DFT results

[rigid-ion Morse (force field)] Mg3Zn5O8 [P3m1]: volume per atom = 11.8 Å³ per atom
[optB88-vdW] AgGaSSe [P3m1]: DOS within ~0.2 eV of EF = 0.400 states/eV per atom
[PBE] Ta2O5 [Pmmn]: maximum first-shell bond length around tantalum = 2.222 Å
[PBE] 2H-AgInO2 [P63/mmc], -1% biaxial strain in the (0001) plane: volume per atom = 15.1 Å³ per atom [experimental value: unstrained AgInO2 (R-3m): volume 14.63 Å³/atom (diffraction)]